Computed values

Task: estimate the r2SCAN result for defect chalcopyrite zinc thiogallate (ε_[100] = +0.5%, uniaxial).
Answer: electron effective mass m* 0.25 m_0

Task: estimate the MACE-MPA-0 (machine-learned potential) result for CaSnZr2O6 in P4/mmm.
Answer: lowest ω_opt(Γ) (< 0 if imaginary) -175.4 1/cm

Task: estimate the MACE-MPA-0+D3(BJ) (machine-learned potential) result for tetragonal lead titanate (remark: without LO-TO splitting).
Answer: ω_max(Γ) 713 1/cm
In experiments on PbTiO3 (P4mm), the highest zone-centre phonon is 626.8 cm⁻¹ (tetragonal perovskite, ceramic, 300 K, unpolarised Raman).

Task: estimate the PBEsol result for ordered Ta1.5Nb1.5VN4 in P3m1 (biaxially strained by -1.6% in the (0001) plane).
Answer: unit-cell parameter a 2.843 Å, unit cell dimension c 22.57 Å, density ρ 10.89 g/cm³, ⟨d_NN⟩ 2.151 Å, shortest center-to-vertex distance in the N coordination polyhedron 2.084 Å and first-shell N bond distance (max.) 2.194 Å

Q: What does PBEsol give for Hf2ZrTiSe8 in P-42m?
A: The atomic volume is 22.5 Å³/atom.

Q: What does PBEsol give for GeSi5 in C2/m (ε_[010] = -1%, uniaxial)?
A: The first-shell Si bond distance (max.) is 2.407 Å and the average Poisson strain is 0.215 %.

Task: estimate the rev-vdW-DF2 result for ScGe2SbSe5 in P3m1.
Answer: unit-cell parameter a 3.961 Å, unit cell dimension c 15.98 Å, density ρ 5.405 g/cm³, ⟨d_NN⟩ 2.744 Å, shortest center-to-vertex distance in the Sb coordination polyhedron 2.771 Å and first-shell Sb bond distance (max.) 3.062 Å

Task: estimate the PBEsol result for KLiNb2Se6 in R32.
Answer: density ρ 4.963 g/cm³, ⟨d_NN⟩ 2.582 Å, unit-cell parameter a 6.934 Å, unit cell dimension c 17.01 Å and average distance from the Se site to its 2 nearest neighbors 2.539 Å

Task: estimate the PBEsol result for AuGaO3 in C2/c.
Answer: formation energy -0.93 eV/atom

Task: estimate the PBEsol result for Mg6SeTe5 in Cm.
Answer: harmonic mean of the directional hole effective masses 0.427 m_0, shear modulus (VRH average) 12.19 GPa, polycrystalline Young's modulus (Hill) 33.04 GPa, polycrystalline Poisson's ratio ν (Hill average) 0.355 and polycrystalline longitudinal sound velocity 3.820 km s⁻¹

Task: estimate the PBE result for zirconium germanate in Pmmm.
Answer: transverse elastic wave velocity in the polycrystal 4.143 km s⁻¹ and elastic Debye temperature θ_D 607.4 K

Q: What does PET-MAD-S 1.6 (machine-learned potential) give for zirconium disulfide in P2_1/c?
A: The total energy with respect to the P42/nmc structure is -177.1 meV per atom.

Task: estimate the MACE-MPA-0 (machine-learned potential) result for TiWRu2 in Pmma.
Answer: lowest ω_opt(Γ) (< 0 if imaginary) 49.44 1/cm

Task: estimate the PBE result for Cu6In3Al2GaO12 in P-31m (+2% biaxial strain in the (0001) plane) (remark: doubtful).
Answer: strain along the (0001) plane normal -0.953 %

Task: estimate the LAK result for Au2P3 in C2/m.
Answer: atomic volume 20.3 Å³/atom
As measured, it has a volume of 18.77 Å³/atom (diffraction).

Q: What does SevenNet-0+D3(BJ) (machine-learned potential) give for ordered MoSe1.5Te0.5 in P-3m1?
A: The formation energy is -0.62 eV/atom.

Task: estimate the PBE result for ordered AlP0.5Sb0.5 in R3m.
Answer: unit-cell parameter a 4.139 Å, unit cell dimension c 20.39 Å, density ρ 3.403 g/cm³, ⟨d_NN⟩ 2.468 Å, shortest center-to-vertex distance in the Sb coordination polyhedron 2.607 Å and first-shell Sb bond distance (max.) 2.677 Å

Q: What does LDA give for Pb2ZrSnO6 in P4/mmm (external pressure of 8 GPa)?
A: The harmonic mean of the directional hole effective masses is 0.445 m_0.

Task: estimate the PBE result for Pt2NiGe2 in Amm2 (-0.5% uniaxial strain along [100]).
Answer: atomic volume 15.6 Å³/atom

Q: What does PET-OMat-S (machine-learned potential) give for IrCo3Si4 in R3?
A: The lowest ω_opt(Γ) (< 0 if imaginary) is 121.4 1/cm.

Q: What does optB88-vdW give for CsRbSnBr6 in F-43m (at the lattice parameters of CsRbSnI6)?
A: The polycrystalline Poisson's ratio ν (Hill average) is 0.124, the polycrystalline longitudinal sound velocity is 1.359 km s⁻¹, the transverse elastic wave velocity in the polycrystal is 0.890 km s⁻¹ and the elastic Debye temperature θ_D is 82.55 K.

Q: What does B3LYP give for SrSnO3 in Imma?
A: The computed energy gap is 3.72 eV.
In experiments on SrSnO3 (perovskite, Pnma), the optical gap is 4.06 eV.

Q: What does LDA give for AuCoPtSn in F-43m?
A: The DOS within ~0.2 eV of E_F is 1.523 states/eV per atom, the mean Fermi speed is 2.301 10⁵ m/s, the spin polarization P close to the Fermi level is -71.28 % and the maximum local spin moment is 1.483 Bohr magnetons.

Task: estimate the rev-vdW-DF2 result for Cu3Fe3SSe5 in P3m1 (biaxially strained by +1% in the (0001) plane).
Answer: DOS within ~0.4 eV of E_F 0.739 states/eV per atom, spin polarization P close to the Fermi level -24.06 %, maximum local spin moment 3.054 Bohr magnetons, E(ε) − E(0) 1.511 meV per atom and mean in-plane stress (negative in compression) 1.325 GPa

Q: What does PBE+U give for Co2NF in R3m?
A: The computed energy gap is 0.00 eV.

Task: estimate the PBE result for strontiofluorite (strontium fluoride) (biaxially strained by -0.5% in the (110) plane).
Answer: static relative permittivity 7.7
Experiment gives unstrained SrF2 (Fm-3m) a static permittivity of 6.6.

Task: estimate the PBE+U result for LiLa4CoO8 in Cmmm.
Answer: magnetic moment 0.00 μB per atom

Task: estimate the rev-vdW-DF2 result for CdGe2I6 in P-3m1 (biaxially strained by +1% in the (0001) plane).
Answer: computed direct band gap 1.969 eV

Q: What does optB88-vdW give for InBN2 in Pmmn?
A: The electron effective mass m* is 0.24 m_0.

Task: estimate the PBEsol result for MnCo3 in R-3m.
Answer: magnetic moment 1.97 μB per atom
Experimentally, Co0.75Mn0.25 (alloy, Fm-3m) has a saturation moment per atom of 0.5 μB (magnetisation).

Task: estimate the HSE06 result for a sheet of HfZrSe4.
Answer: electron affinity (EA) 4.91 eV

Q: What does r2SCAN give for TiSSe in P2_1/m?
A: The DOS within ~0.2 eV of E_F is 0.179 states/eV per atom.